HSE03 predicts that K4Pd2H6BrCl [Imm2] (remark: doubtful) has a directional harmonic mean hole mass ⟨1/m_h*⟩⁻¹ of 1.164 mₑ.

r2SCAN gives PdAgF4(100) [C2/m, no. 12] (d_slab = 7.1 Å) (remark: doubtful) a WF of 6.67 eV.

LDA predicts that Cd2TeSe [P-4m2, no. 115] has a V/N of 30.2 Å^3/atom.

HSE06+D3(BJ) predicts that Bi substituting for Se (BiSe) (site 3 of 4) in Hf5S4Se4Te2 [Cm, no. 8] (1/8 substitution) has a calculated energy gap between occupied and unoccupied states of 0.000 eV.

GAM gives K2CaBr4(100) [C2/m, no. 12] (d_slab = 18.3 Å) (remark: doubtful: it includes the strain energy of another functional's geometry) a specific surface energy of 0.16 J m⁻².

PET-OMAD-S (machine-learned potential) predicts that As substituting for Nb (AsNb) in 211 MAX phase Nb2AlC (1/16 substitution) has a substitution energy of 3.97 eV.

PET-OMat-S (machine-learned potential) gives Nb substituting for Mo (NbMo) in TaMoAs2 [P-3m1, no. 164] (1/9 substitution) a substitution energy of -0.89 eV.

PBEsol predicts that a neutral vacancy on the At sublattice (VAt) in a sheet of LaOAt (24 atoms per supercell) (remark: doubtful) has a conduction band minimum below the vacuum level of 2.99 eV.

r2SCAN predicts that a neutral vacancy on the Ba sublattice (VBa) in BaAgIn6 [P4/mmm, no. 123] (32-atom supercell, referenced to the pure elements) (remark: doubtful) has an E_form of 3.18 eV.

r2SCAN predicts that Sc substituting for Hf (ScHf) in HfCoGe2 [P4/nmm, no. 129] (1/8 substitution) has a substitution energy of -0.25 eV.

PBEsol gives O substituting for N (O_N) (site 2 of 3) in Ti4V2C3N3 [P3m1, no. 156] (doped with 16.7% oxygen) a DOS near E_F (about ±0.4 eV) of 0.449 states/eV per atom.

r2SCAN gives In2MnZr2Se6(110) [C2/m, no. 12] (d_slab = 10.9 Å) a conduction band minimum below the vacuum level of 4.33 eV.

r2SCAN predicts that ScNaV2O7 [C2] has a formation energy from the elements of -2.89 eV per atom.

r2SCAN gives a neutral Cu-on-Y antisite defect (CuY) in Mg2Y2Cu [C2/c, no. 15] (30 atoms per supercell) an avg. 1NN radial relaxation around the defect (+ outward, − inward) of -0.083 Å and a maximum host-atom displacement of 0.401 Å.

r2SCAN gives a neutral In-on-Al antisite defect (InAl) in In2Ga3AlAs6 [Pmm2, no. 25] (48-atom supercell, referenced to the pure elements) an E_form of 0.56 eV.

TASK gives Tl6AsPO8 [P3, no. 143] a directional harmonic mean hole mass ⟨1/m_h*⟩⁻¹ of 2.211 mₑ.

SOGGA predicts that Ag2S(001) [P212121, no. 19] (d_slab = 10.6 Å) has a VBM depth below vacuum of 5.29 eV.

rVV10+U gives S substituting for O (S_O) (site 2 of 4) in LaVO4 [P21/c, no. 14] (1/16 substitution) a calculated largest energy gap near the Fermi level of 3.100 eV and a calculated energy gap between occupied and unoccupied states of 3.100 eV. Experimentally, undoped LaVO4 (monoclinic monazite, P21/c) has a band gap of 3.5 eV (powder).

TASK predicts that FeGa4Al [I4/mcm] has a DOS near E_F (about ±0.4 eV) of 0.353 states/eV per atom, a spin polarization near the Fermi level of -41.18 % and a maximum local spin moment of 1.858 Bohr magnetons.

PBEsol predicts that Cd substituting for Ag (CdAg) in PtPd9Ag2 [P4/mmm, no. 123] (1/4 substitution) has a DOS near E_F (about ±0.4 eV) of 1.289 states/eV per atom.

r2SCAN gives P substituting for S (PS) (site 2 of 2) in Sc6Se2S3 [C2/m, no. 12] (1/9 substitution) a length of lattice vector a of 6.418 Å, a lattice constant b of 11.11 Å, a lattice parameter c of 6.510 Å, an average bond length at the dopant site (6 nearest neighbors) of 2.553 Å and a ΔV/V (per-atom volumes) of 0.521 %.

r2SCAN predicts that TiNbSi4(110) [F222, no. 22] (d_slab = 4.1 Å) (remark: doubtful: it includes the strain energy of another functional's geometry) has a specific surface energy of 1.99 J m⁻².

HSE03 predicts that a neutral Ta-on-P antisite defect (TaP) (site 2 of 2) in TaNbP2 [Pc, no. 7] (32 atoms per supercell) has a calculated energy gap between occupied and unoccupied states of 0.000 eV.

PBEsol gives Ga substituting for Al (GaAl) in MgLaPt4Al2 [R-3m, no. 166] (1/8 substitution) a substitution energy of 0.60 eV.